DFT results

r2SCAN meta-GGA gives Y3Cm2P4 (R-3m) a mean atomic volume of 25.3 Å^3/atom.
DFT (PBE) predicts that RbGdS2 (No. 166) has a mean atomic volume of 28.4 Å^3/atom. Measurements on RbGdS2 (R-3m) find a volume of 27.71 Å³/atom (293 K, diffraction).
DFT (PBE) gives LiMn6Ge4Si2 (No. 191) a mean atomic volume of 13.8 Å^3/atom.
r2SCAN meta-GGA gives NaZr2Zn6 (No. 191) a mean atomic volume of 18.5 Å^3/atom.
r2SCAN meta-GGA gives TlLaHf2S6 (No. 12) a mean atomic volume of 29.7 Å^3/atom.
r2SCAN meta-GGA gives Sr3YCo2O8 (No. 38) a mean atomic volume of 12.5 Å^3/atom.
r2SCAN meta-GGA gives CuNiO2 (No. 166) a mean atomic volume of 10.3 Å^3/atom.
r2SCAN meta-GGA predicts that Fe2CoSi2 (C2/m) has a mean atomic volume of 10.5 Å^3/atom.